At the vdW-DF level, TiAl3-type Ga₃Ta (fixed TaAl₃ cell) shows a calculated band gap of 0.00 eV.

According to GW (G0W0@PBE), AlScYN₃ (space group P3m1, trigonal) (-3% (0001) biaxial strain, out-of-plane dimension fixed) has a calculated band gap of 0.81 eV.

According to DFT-HSE06, KMgH3 (space group Pm-3m) (-0.75% uniaxial strain along [111]) has a calculated band gap of 3.63 eV.

Measurements on TiSr2O4 (I4/mmm) find a band gap of 3.46 eV (K2MgF4-type layered perovskite, powder, diffuse reflectance spectroscopy). At the GW (G0W0@PBE) level, K2NiF4-type TiSr₂O₄ shows a calculated band gap of 3.86 eV.

Measurements on In0.5Al0.5P (zincblende random alloy, F-43m) find a smallest direct gap of 2.6 eV (film, low-temperature optical absorption). At the DFT-PBEsol level, InAlP2 (space group P3m1) (-4.5% biaxial strain in the (0001) plane) shows a calculated band gap of 0.85 eV.

As measured, unstrained BaS (NaCl structure, Fm-3m) has a band gap of 3.81 eV (2 K, indirect, X-Gamma). At the DFT-PBE level, rock-salt BaS (space group Fm-3m) (+2% biaxial strain in the (001) plane, other dimensions held) shows a calculated band gap of 2.18 eV.

As measured, SiC (3C, F-43m) at ambient pressure has a band gap of 2.36 eV (300 K). At the PBE0@PBE level, 3C-SiC (space group F-43m) (at 10 GPa) shows a calculated band gap of 2.88 eV.

Experiment gives unstrained MoC (NaCl type, Fm-3m) a band gap of 0 eV (a metal, no gap). According to DFT-PBE, gamma-MoC ([112̄0] axis strained uniaxially by +1.5%) has a calculated band gap of 0.00 eV.